Computed values

KTaO3 (Pm-3m), Pb substituting for K, 25% Pb
functional: GGA-PBEsol
calculated widest DOS gap near the Fermi level E$_F$: 2.418 eV
calculated occupied-unoccupied gap: 0.000 eV
expt.: undoped KTaO3 (Pm-3m): band gap = 3.6 eV (powder, diffuse reflectance absorption spectroscopy)

MgTe (F-43m), neutral Te vacancy, simulation box of 32 atoms
functional: PBE0@PBE
calculated widest DOS gap near the Fermi level E$_F$: 2.978 eV
calculated occupied-unoccupied gap: 2.978 eV
expt.: undoped MgTe (F-43m): band gap = 3.67 eV (2 K)

ordered GaP$_{0.5}$Sb$_{0.5}$ (P-4m2)
functional: r²SCAN
calculated widest DOS gap near the Fermi level E$_F$: 0.407 eV
calculated occupied-unoccupied gap: 0.407 eV

Cu$_3$AuOS (R3m), substitutional P impurity at the S site, substitution level 1/4
functional: GGA-PBE
calculated widest DOS gap near the Fermi level E$_F$: 0.621 eV
calculated occupied-unoccupied gap: 0.000 eV

Cu$_3$AsS$_4$ (Pmn2$_1$), substitutional Si impurity at the As site, substitution level 1/4
functional: GGA-PBEsol
calculated widest DOS gap near the Fermi level E$_F$: 1.129 eV
calculated occupied-unoccupied gap: 0.000 eV
expt.: undoped Cu3AsS4 (Pmn21): band gap = 1.24 eV

ordered Ga$_{0.5}$Al$_{0.5}$N (Cm), substitutional Sn impurity at the Al site (site 2 of 3), Sn doping level: 11.1%
functional: r²SCAN
calculated widest DOS gap near the Fermi level E$_F$: 2.800 eV
calculated occupied-unoccupied gap: 0.000 eV

Al$_2$Ga$_3$InN$_6$ (P-4m2)
functional: r²SCAN
calculated widest DOS gap near the Fermi level E$_F$: 1.892 eV
calculated occupied-unoccupied gap: 1.892 eV

BiSb$_3$S$_3$Te$_3$ (Cm), substitutional Pb impurity at the Sb site (site 3 of 3), substitution level 1/9
functional: GGA-PBEsol
calculated widest DOS gap near the Fermi level E$_F$: 0.720 eV
calculated occupied-unoccupied gap: 0.000 eV

Cs$_3$P$_2$Cl$_9$ (P-3m1), substitutional As impurity at the P site, substitution level 1/4
functional: HSE06@PBE
calculated widest DOS gap near the Fermi level E$_F$: 2.999 eV
calculated occupied-unoccupied gap: 2.999 eV

Ga3AlP4 (P-4m2), Zn substituting for Ga (site 1 of 2), 16.7% Zn
functional: LDA
calculated widest DOS gap near the Fermi level E$_F$: 1.324 eV
calculated occupied-unoccupied gap: 0.000 eV

ordered Sn$_{0.25}$Si$_{0.75}$O$_2$ (Cmmm), neutral O vacancy (next to 3 Si), simulation box of 24 atoms
functional: HSE
calculated widest DOS gap near the Fermi level E$_F$: 3.354 eV
calculated occupied-unoccupied gap: 3.354 eV

ordered Sn$_{0.5}$Ge$_{0.5}$O$_2$ (Cmmm)
functional: PBE+D3(BJ)
calculated widest DOS gap near the Fermi level E$_F$: 0.828 eV
calculated occupied-unoccupied gap: 0.828 eV

Al$_3$As$_2$Sb (Cm), neutral Sb on the Al site (next to 3 As and 1 Sb), simulation box of 30 atoms
functional: HSE06@PBE
remark: doubtful
calculated widest DOS gap near the Fermi level E$_F$: 0.901 eV

Al$_3$Ga$_4$As$_7$ (P1), substitutional Te impurity at the As site (site 6 of 7), substitution level 1/14
functional: GGA-PBE
calculated widest DOS gap near the Fermi level E$_F$: 1.191 eV
calculated occupied-unoccupied gap: 0.000 eV

2H-GaCuO$_2$, neutral Cu on the Ga site, simulation box of 32 atoms
functional: PBE0
calculated widest DOS gap near the Fermi level E$_F$: 1.296 eV
calculated occupied-unoccupied gap: 1.253 eV
cell spin magnetic moment: 2 μB
maximum local spin moment: 0.939 μB
expt.: undoped GaCuO2 (phase not stated): optical gap = 3.6 eV (direct absorption edge, at F and L points)

PbGeO$_3$ (C2/m)
functional: WC
calculated widest DOS gap near the Fermi level E$_F$: 1.125 eV
calculated occupied-unoccupied gap: 1.125 eV
expt.: PbGeO3 (phase not stated): optical gap = 3.94 eV (powder, nanostructure, flower-like microstructures of nanorods 100-300 nm wide, optical absorption edge)

GaAs (P3m1), neutral Ga vacancy, 36-atom cell
functional: HSE
remark: doubtful: the step to a band edge, which was taken from another method's bands, may not hold here
calculated widest DOS gap near the Fermi level E$_F$: 0.385 eV
calculated occupied-unoccupied gap: 0.000 eV
expt.: undoped GaAs (cubic, F-43m): band gap = 1.4 eV (298 K)

ordered W$_{0.5}$Mo$_{0.5}$S$_{1.5}$Se$_{0.5}$ (P3m1)
functional: GGA-PBEsol
calculated widest DOS gap near the Fermi level E$_F$: 0.694 eV
calculated occupied-unoccupied gap: 0.694 eV

Sn$_2$Si$_5$Ge$_7$ (Imm2), neutral Si on the Sn site, simulation box of 28 atoms
functional: HSE06@PBE
calculated widest DOS gap near the Fermi level E$_F$: 0.865 eV
calculated occupied-unoccupied gap: 0.865 eV

FeNbSb (F-43m), neutral Fe vacancy, simulation box of 24 atoms
functional: WC
remark: doubtful: the moment doesn't fit the electron count, so bands are partly filled on this k-mesh
calculated widest DOS gap near the Fermi level E$_F$: 0.479 eV
calculated occupied-unoccupied gap: 0.000 eV
expt.: undoped FeNbSb (F-43m): band gap = 0.41 eV (room-temperature FTIR reflectance)

ordered Sn$_{0.5}$Ge$_{0.25}$Si$_{0.25}$O$_2$ (C2/m), neutral Si on the Sn site, simulation box of 36 atoms
functional: HSE06@PBE
calculated widest DOS gap near the Fermi level E$_F$: 3.192 eV
calculated occupied-unoccupied gap: 3.192 eV

ordered BaTi$_{0.5}$Zr$_{0.5}$O$_3$ (Fm-3m)
functional: GGA-PBEsol
calculated widest DOS gap near the Fermi level E$_F$: 2.303 eV
calculated occupied-unoccupied gap: 2.303 eV
expt.: BaTi0.5Zr0.5O3 (alloy, Pm-3m): band gap = 3.3 eV (diffuse reflectance)

rhombohedral SbI$_3$ (R-3), substitutional Pb impurity at the Sb site, substitution level 1/8
functional: r2SCAN+D3(BJ)
calculated widest DOS gap near the Fermi level E$_F$: 2.297 eV
calculated occupied-unoccupied gap: 0.000 eV
expt.: undoped SbI3 (R-3): band gap = 2.2 eV

ordered W$_{0.75}$Mo$_{0.25}$O$_3$ (Pmm2), substitutional Ta impurity at the W site (site 2 of 2), substitution level 1/6
functional: r2SCAN+rVV10
calculated widest DOS gap near the Fermi level E$_F$: 1.004 eV
calculated occupied-unoccupied gap: 0.000 eV